Relaxed structures from a DFT study of GaP (F-43m) with Cd on 1.56% of the Ga sites (3.9×10²⁰ cm⁻³); periodic array of neutral dopants, at the undoped r2SCAN lattice

They can include metastable forms, forms that only their symmetry keeps from distorting, and reference structures, such as a clean host or a free molecule. Many lattices were held, and may come from another functional.

A doped cell (1 Cd, 63 Ga and 64 P atoms), relaxed in r2SCAN on the undoped crystal's lattice:
128
Lattice="0 10.904 10.904 10.904 0 10.904 10.904 10.904 0" pbc="T T T"
Cd 0 0 0
Ga 2.738 2.738 0.017
Ga 5.452 5.452 -0.001
Ga 8.166 8.166 0.017
P 1.436 1.436 1.436
P 4.103 4.103 1.365
P 6.801 6.801 1.365
P 9.468 9.468 1.436
Ga 2.738 0.017 2.738
Ga 0.017 2.738 2.738
Ga 5.452 2.727 2.727
Ga 2.727 5.452 2.727
Ga 8.177 5.452 2.727
Ga 5.452 8.177 2.727
Ga 10.887 8.166 2.738
Ga 8.166 10.887 2.738
P 4.103 1.365 4.103
P 1.365 4.103 4.103
P 6.815 4.089 4.089
P 4.089 6.815 4.089
P 9.539 6.801 4.103
P 6.801 9.539 4.103
P 12.266 9.542 4.083
P 9.542 12.266 4.083
Ga 13.627 8.181 5.449
Ga 10.904 10.904 5.445
Ga 8.181 13.627 5.449
Ga 5.452 -0.001 5.452
Ga 2.727 2.727 5.452
Ga 8.177 2.727 5.452
Ga -0.001 5.452 5.452
Ga 5.452 5.452 5.452
Ga 10.904 5.452 5.452
Ga 2.727 8.177 5.452
Ga 8.177 8.177 5.452
Ga 5.452 10.904 5.452
P 6.801 1.365 6.801
P 4.089 4.089 6.815
P 9.539 4.103 6.801
P 1.365 6.801 6.801
P 6.815 6.815 6.815
P 12.268 6.814 6.814
P 4.103 9.539 6.801
P 9.542 9.542 6.814
P 14.994 9.54 6.814
P 6.814 12.268 6.814
P 12.266 12.266 6.814
P 9.54 14.994 6.814
Ga 8.166 0.017 8.166
Ga 5.452 2.727 8.177
Ga 10.887 2.738 8.166
Ga 13.627 5.449 8.181
Ga 2.727 5.452 8.177
Ga 8.177 5.452 8.177
Ga 0.017 8.166 8.166
Ga 5.452 8.177 8.177
Ga 10.903 8.177 8.177
Ga 16.359 8.181 8.181
Ga 2.738 10.887 8.166
Ga 8.177 10.903 8.177
Ga 13.631 10.905 8.177
Ga 5.449 13.627 8.181
Ga 10.905 13.631 8.177
Ga 8.181 16.359 8.181
P 9.468 1.436 9.468
P 6.801 4.103 9.539
P 12.266 4.083 9.542
P 4.103 6.801 9.539
P 9.542 6.814 9.542
P 14.994 6.814 9.54
P 1.436 9.468 9.468
P 6.814 9.542 9.542
P 12.267 9.541 9.541
P 17.725 9.542 9.542
P 4.083 12.266 9.542
P 9.541 12.267 9.541
P 14.994 12.266 9.542
P 6.814 14.994 9.54
P 12.266 14.994 9.542
P 9.542 17.725 9.542
Ga 8.166 2.738 10.887
Ga 10.904 5.445 10.904
Ga 5.452 5.452 10.904
Ga 2.738 8.166 10.887
Ga 8.177 8.177 10.903
Ga 13.631 8.177 10.905
Ga 5.445 10.904 10.904
Ga 10.904 10.904 10.904
Ga 16.363 10.904 10.904
Ga 8.177 13.631 10.905
Ga 13.631 13.631 10.903
Ga 10.904 16.363 10.904
P 9.542 4.083 12.266
P 6.814 6.814 12.268
P 12.266 6.814 12.266
P 4.083 9.542 12.266
P 9.541 9.541 12.267
P 14.994 9.542 12.266
P 6.814 12.266 12.266
P 12.267 12.267 12.267
P 17.725 12.266 12.266
P 9.542 14.994 12.266
P 14.994 14.994 12.268
P 12.266 17.725 12.266
Ga 8.181 5.449 13.627
Ga 5.449 8.181 13.627
Ga 10.905 8.177 13.631
Ga 8.177 10.905 13.631
Ga 13.631 10.903 13.631
Ga 10.903 13.631 13.631
Ga 16.359 13.627 13.627
Ga 13.627 16.359 13.627
P 9.54 6.814 14.994
P 6.814 9.54 14.994
P 12.266 9.542 14.994
P 9.542 12.266 14.994
P 14.994 12.268 14.994
P 12.268 14.994 14.994
P 17.72 14.992 14.992
P 14.992 17.72 14.992
Ga 8.181 8.181 16.359
Ga 10.904 10.904 16.363
Ga 13.627 13.627 16.359
Ga 16.356 16.356 16.356
P 9.542 9.542 17.725
P 12.266 12.266 17.725
P 14.992 14.992 17.72
P 17.72 17.72 17.72
